Computed values

1. antiperovskite Rb3OBr: DFT (r2SCAN) D_calc 3.56 g/cm^3, energy above the convex hull of competing phases 19 meV per atom, cohesive energy Ec 2.71 eV/atom
2. hexagonal PtP (P6_3/mmc, no. 194): DFT-PBE magnetization M 0.00 Bohr magnetons per atom
3. Sr2VReO6 (Fm-3m): DFT (r2SCAN) highest magnetic moment on any atom 1.13 μ_B, magnetic polarization J 0.00 T, absolute spin polarisation at the Fermi level 0.0 %
4. trigonal Hg3SiSe2F6 (P-3m1, no. 164): r2SCAN+rVV10 D_calc 7.10 g/cm^3, energy above the convex hull of competing phases 55 meV per atom, cohesive energy Ec 3.47 eV/atom
5. monoclinic AlTaP2N6 (C2/c, no. 15): hybrid DFT (HSE06) calculated smallest direct gap 3.14 eV
6. tetragonal LaLu3S4 (I4/mmm, no. 139): DFT (r2SCAN) average volume per atom 20.9 Å³ per atom
7. monoclinic Li5Ni2Fe2O10 (C2, no. 5): r2SCAN+U (remark: the magnetic order is undecided) magnetization M 0.47 Bohr magnetons per atom
8. Cu3Au-type Pt3Pb: DFT-PBE average volume per atom 17.6 Å³ per atom [experiment: volume = 16.71 Å³/atom (diffraction)]
9. orthorhombic RbFePdF6 (Pnma, no. 62): r2SCAN+U average volume per atom 15.6 Å³ per atom
10. hexagonal ZrTiAl (P6_3/mmc, no. 194): DFT (r2SCAN) ΔHf -0.36 eV/atom
11. LiNi2CuB2 (P6222): DFT-PBEsol magnetization M 0.00 Bohr magnetons per atom
12. tetragonal ThPt2Si2 (P4/nmm, no. 129): DFT (r2SCAN) D_calc 12.56 g/cm^3, cohesive energy Ec 6.52 eV/atom, density of states at the Fermi energy 0.29 per eV per atom
13. monoclinic PbHgO2 (C2/c, no. 15), spin-restricted: DFT (r2SCAN) calculated smallest direct gap 2.32 eV
14. murdochite-type Mg6MnO8: constrained RPA (on PBEsol's bands without spin) partially screened Coulomb interaction U of the frontier d bands (cRPA) 4.0 eV, on-site exchange interaction J of the frontier d bands in the constrained random-phase approximation 0.43 eV, U/W (cRPA, frontier d bands) 10.08, ratio (cost of electron transfer between two ions)/(orbital broadening by hopping) 13.57
15. tetragonal KMn2PTe (I4mm, no. 107): r2SCAN+rVV10 magnetization M 0.00 Bohr magnetons per atom
16. hexagonal V2CN (P6_3/mmc, no. 194): DFT (r2SCAN) average volume per atom 8.7 Å³ per atom